MgFe₂O₄ (space group I4₁/amd, tetragonal), uniaxially strained by -1.6% along [100] by DFT (PBEsol) => V/N 10.6 Å³ per atom; vs measured: unstrained MgFe2O4 (P4122): volume 9.98 Å³/atom (diffraction)
rock-salt SnS (space group Fm-3m) by DFT-LDA => V/N 23.0 Å³ per atom; vs measured: volume 24.39 Å³/atom (diffraction)
Zn₃SSe₂ (space group I4̄m2, tetragonal), uniaxially strained by -3% along [001] by DFT (PBE) => V/N 22.4 Å³ per atom
HfSi₅N₈ (space group R3̄m, rhombohedral) by SevenNet-l3i5+D3(BJ) (machine-learned potential) => V/N 9.1 Å³ per atom
SnCl₄ (space group P2/c, monoclinic), under biaxial strain of +0.8% in the (001) plane by r2SCAN+D3(BJ) => V/N 26.9 Å³ per atom
Ba₃Si₆N₄O₉ (space group P3, trigonal), under biaxial strain of +3% in the (0001) plane by SevenNet-l3i5 (machine-learned potential) => V/N 15.1 Å³ per atom
ordered Hf₀.₂₅Zr₀.₇₅O₂ (space group P4̄m2, tetragonal), under biaxial strain of +1.6% in the (001) plane by DFT (PBE) => V/N 11.7 Å³ per atom
ordered Hg₀.₅Cd₀.₅Se (space group P3m1, trigonal), 2 GPa by DFT (PBE) => V/N 29.0 Å³ per atom
ordered Ga₀.₇₅Al₀.₂₅As (space group Cm, monoclinic), under biaxial strain of +1% in the (001) plane by MACE-MPA-0 (machine-learned potential) => V/N 23.8 Å³ per atom
Zn₄ZrSb₂As₂ (space group P4/mmm, tetragonal) by DFT (PBE) => V/N 22.9 Å³ per atom
Ti3InO6 (space group R3) by DFT (PBEsol) => V/N 11.0 Å³ per atom
TiSiC₂ (space group P6₃mc, hexagonal) by DFT (PBEsol) => V/N 11.6 Å³ per atom
Hf₂Mo₂C₃ (space group R3m, rhombohedral) by PET-MAD-S 1.6 (machine-learned potential) => V/N 12.5 Å³ per atom
HfZr3C3N (space group R3m), +2.4% biaxial strain in the (0001) plane by r2SCAN meta-GGA => V/N 13.1 Å³ per atom
ordered SrZr₀.₅Ti₀.₅O₃ (space group P4/mmm, tetragonal) by r2SCAN meta-GGA => V/N 13.1 Å³ per atom
ordered MoS₀.₅Se₁.₅ (space group P6̄m2, hexagonal), under biaxial strain of -0.75% in the (0001) plane by GFN1-xTB (tight binding) (remark: doubtful: it relaxed to a cell whose proportions differ from the given one's by over 8%) => V/N 19.4 Å³ per atom
ordered Mg₀.₅Hg₀.₅Te₅ (space group C2/m, monoclinic) by PET-OMAD-S (machine-learned potential) => V/N 31.2 Å³ per atom
HfMoS₄ (space group P6̄m2, hexagonal) by r2SCAN+rVV10 => V/N 20.0 Å³ per atom
B2 TiRu (space group Pm3̄m, cubic) by r2SCAN meta-GGA => V/N 14.5 Å³ per atom; vs measured: volume 14.47 Å³/atom (diffraction)
Mg2Cd3ZnTe6 (space group C222), +1% uniaxial strain along [100] by r2SCAN meta-GGA => V/N 33.6 Å³ per atom
alpha-Zr (space group P6₃/mmc, hexagonal) by DFT (PBE) => V/N 23.4 Å³ per atom; vs measured: volume 23.28 Å³/atom (diffraction)
Ti₂CN (space group Pmmn, orthorhombic), uniaxially strained by +0.8% along [100] by GFN1-xTB (tight binding) => V/N 9.6 Å³ per atom
NiO (space group R3̄m, rhombohedral), under biaxial strain of +2% in the (112̄0) plane by rigid-ion Morse (force field) => V/N 9.4 Å³ per atom; vs measured: unstrained NiO (Fm-3m): volume 9.08 Å³/atom (diffraction)
AlB2-type MgB2 (space group P6/mmm), at 9 GPa by DFT (PBE) => V/N 9.1 Å³ per atom; vs measured: MgB2 (P6/mmm) at ambient pressure: volume 9.68 Å³/atom (diffraction)